Calculated properties

[HSE06] SnO (Pmn21), atomically thin sheet, 1 layer: calculated smallest direct gap = 3.718 eV; vs expt.: bulk SnO (P4/nmm): smallest direct gap 2.27 eV
[HSE06] BeK4PAs (R3m), (11-20)-oriented surface, 11.3 Å film: calculated smallest direct gap = 1.095 eV
[HSE06] Al2NP (P3m1), (11-20)-oriented surface, 6.9 Å film: calculated smallest direct gap = 2.475 eV
[PBE] TiZrO4 (Pmma), (100)-oriented surface, 3.9 Å film: calculated smallest direct gap = 3.145 eV; vs expt.: bulk TiZrO4 (alloy, Pbcn): band gap 3.65 eV (diffuse reflectance at room temperature)
[r2SCAN+D3(BJ)] AlGaInAs3 (P3m1): calculated smallest direct gap = 0.429 eV
[HSE06@PBE] NaCl-type RbH: calculated smallest direct gap = 3.860 eV; vs expt.: band gap 4.91 eV (powder, optical transmission)
[PBE+D3(BJ)+SOC] 2H-GaP, (10-10)-oriented surface, 10.1 Å film: calculated smallest direct gap = 1.543 eV; vs expt.: GaP (P63mc): band gap 2.19 eV (nanostructure, film, 10 K, photoluminescence excitation)
[PBE] Al4GaAs5 (Imm2), (100)-oriented surface, 6.1 Å film: calculated smallest direct gap = 0.638 eV